{"formula": "Al3B2InN6", "sg": "P3m1, No. 156", "xc": "DFT-LDA", "hole conductivity effective mass (directional harmonic mean) [mₑ]": 0.755}
{"formula": "Al3AsP2", "sg": "P3m1, No. 156", "case": "-0.8% biaxial strain in the (0001) plane", "xc": "GGA-PBEsol", "frequency of the lowest Γ-point optical mode (negative values denote imaginary frequencies) [cm-1]": 73.41, "average high-frequency dielectric constant": 8.679}
{"formula": "double perovskite CrO6Sr2W", "xc": "GGA-PBE", "electronic DOS in a window of about ±0.2 eV centered on the Fermi energy [states/eV per atom]": 0.149, "electron spin polarization in an energy window around EF [%]": -100, "largest local magnetic moment (spin contribution) [μB]": 2.265}
{"formula": "KSScTe", "sg": "R3m, No. 160", "xc": "LAK", "hole conductivity effective mass (directional harmonic mean) [mₑ]": 0.406}
{"formula": "In4P2AsSb", "sg": "Pm", "case": "-0.75% uniaxial strain along [001]", "xc": "r2SCAN meta-GGA", "E_strain [meV/atom]": 0.401, "applied uniaxial stress (σ > 0 for tension) [GPa]": -0.585}
{"formula": "Rh", "sg": "Fm-3m", "xc": "GGA-PBEsol", "remark": "doubtful", "isotropic shear modulus μ (Hill approximation) [GPa]": 175.1, "Young's modulus (Voigt–Reuss–Hill average) [GPa]": 439.1, "Poisson's ratio from the Hill-averaged bulk and shear moduli": 0.254, "isotropic aggregate VP [km/s]": 6.484, "transverse wave speed cT in a polycrystalline solid [km/s]": 3.724, "Debye temperature (elastic) [K]": 516.7, "measured": "shear modulus = 148.9 GPa (polycrystal, 293 K), Young's modulus = 378 GPa (fcc, 293 K, dynamic), Poisson's ratio = 0.27, longitudinal speed of sound = 6 km/s (polycrystal), transverse speed of sound = 3.465 km/s (polycrystal, 293 K), Debye temperature = 478 K (from the low-temperature heat capacity, on a sample of 99.98% purity)"}
{"formula": "LiC", "sg": "Immm", "case": "+3% biaxial strain in the (010) plane, other dimensions held", "xc": "GLLB-SC", "remark": "doubtful: the differences between the cells may be largely numerical noise or rounding", "hole conductivity effective mass (directional harmonic mean) [mₑ]": 1.831}
{"formula": "zinc-blende CdTe", "sg": "F-43m", "case": "+0.75% biaxial strain in the (001) plane", "xc": "DFT-LDA", "volume [Å3/atom]": 33.7, "measured": "unstrained CdTe (F-43m): volume = 34.01 Å³/atom (diffraction)"}